* Ca₃GaO (No. 221), +1.6% (001) biaxial strain: r2SCAN+rVV10 (remark: doubtful: the k-mesh, or the interpolation on it, may be too coarse) V/N 22.1 Å3/atom
* KRhS₂ (No. 164): r2SCAN+D3(BJ)-ATM V/N 20.0 Å3/atom
* Na₂Cu₂ZrS₄ (No. 12): r2SCAN V/N 18.5 Å3/atom
* KTlCu₂Br₂Cl₂ (No. 5): r2SCAN V/N 29.0 Å3/atom
* TiFeCoGa (No. 216): LDA V/N 11.4 Å3/atom
* HfZrMoRh (No. 99): HSE06 V/N 17.8 Å3/atom
* nickel monoxide (NiO) (No. 131): WC V/N 9.6 Å3/atom [experiment: NiO (Fm-3m): volume 9.12 Å³/atom (diffraction)]
* Sc2TaNbO8 (P-1): vdW-DF3-opt1 V/N 11.8 Å3/atom
* Hg₄ZnSe₄Te (No. 44): r2SCAN+rVV10 V/N 28.7 Å3/atom
* LaAuAl₅ (No. 123): SCAN+rVV10 V/N 19.7 Å3/atom
* Cs3AuC4N4 (R3c): HSE06 V/N 26.6 Å3/atom
* Ti₆Zn₂AlIn₃ (No. 107): PBEsol V/N 16.8 Å3/atom
* Ru₂NiAl₃ (No. 65): HISS V/N 12.5 Å3/atom
* HfTaZn (No. 46): HSE06 V/N 18.0 Å3/atom
* perovskite potassium zinc trifluoride, at 5 GPa: r2SCAN V/N 12.6 Å3/atom [experiment: KZnF3 (Pm-3m) at ambient pressure: volume 13.29 Å³/atom (diffraction)]
* NiAs-type IrSn, at 3 GPa: r2SCAN V/N 19.1 Å3/atom [experiment: IrSn (P63/mmc) at ambient pressure: volume 19.05 Å³/atom (diffraction)]
* Fr₆Te₂SeS (No. 143): PBEsol V/N 47.3 Å3/atom
* ordered GeS₀.₅Te₁.₅ (No. 8), +1.6% (001) biaxial strain: r2SCAN+D3(BJ) (remark: doubtful: a label or description may not fit the structure that was computed) V/N 34.7 Å3/atom
* Sr₂HfSnO₆ (No. 12): PBEsol V/N 13.4 Å3/atom
* NiCuAl₂ (No. 119): r2SCAN+rVV10 V/N 12.3 Å3/atom
* AgPt₂Zn (No. 119): HSE03 V/N 15.5 Å3/atom
* SrMgPtGe₂ (No. 119), +2.25% (001) biaxial strain: r2SCAN V/N 21.1 Å3/atom
* ScInSb₂Se₂Te₄ (No. 6): rVV10 V/N 30.8 Å3/atom
* CaBi₂S₄ (No. 12): SevenNet-0 (machine-learned potential) V/N 28.7 Å3/atom
* Ag₂GeTe₂S (No. 36): r2SCAN+rVV10 V/N 27.4 Å3/atom
* ordered BeTe₀.₇₅Se₀.₂₅ (No. 38): r2SCAN V/N 22.3 Å3/atom
* BeZnS₂ (No. 115): PBEsol V/N 16.6 Å3/atom
* ZrZnGa2 (P4/mmm): SevenNet-l3i5 (machine-learned potential) V/N 17.0 Å3/atom
* Ba₃Sr₄O₇ (No. 71): rigid-ion Morse (force field) V/N 18.6 Å3/atom
* MgSc₂Pd₃ (No. 123), +3.6% [110] uniaxial strain: r2SCAN V/N 17.4 Å3/atom
* ZnHfN₂ (No. 156), at 10 GPa: PBEsol V/N 11.4 Å3/atom
* NaScBi₂O₆ (No. 146): PBEsol V/N 14.0 Å3/atom